| compound | symmetry | theory | bulk modulus [GPa] | experiment |
|---|---|---|---|---|
| Sn2ZnO5 | Cmcm, #63 | r2SCAN meta-GGA | 160 | - |
| WCaO4 | P2/c, #13 | r2SCAN meta-GGA | 84 | WCaO4 (scheelite, I41/a): bulk modulus 74 GPa (powder, ADXRD in diamond-anvil cell) |
| AuCaAs | P63/mmc, #194 | r2SCAN+rVV10 | 72 | - |
| HgLi2Cl4 | I-42m, #121 | r2SCAN+rVV10 | 17 | - |
| SnV6O12 | P-1 | r2SCAN+U | 108 | - |
| BiY2O2 | I4/mmm, #139 | r2SCAN meta-GGA | 76 | - |
| La2SrTe4 | I-42d, #122 | r2SCAN+rVV10 | 48 | - |
| FeCa2N2 | C2/m, #12 | r2SCAN meta-GGA | 80 | - |
| SnAuCu | I4/mmm, #139 | DFT (PBEsol) | 110 | - |
| TiMg3BaN4 | P-1, #2 | r2SCAN meta-GGA | 107 | - |
| Ti2V3C4 | C2/m | r2SCAN meta-GGA | 235 | - |
| δ-Ni3Sb | - | DFT (PBEsol) | 195 | - |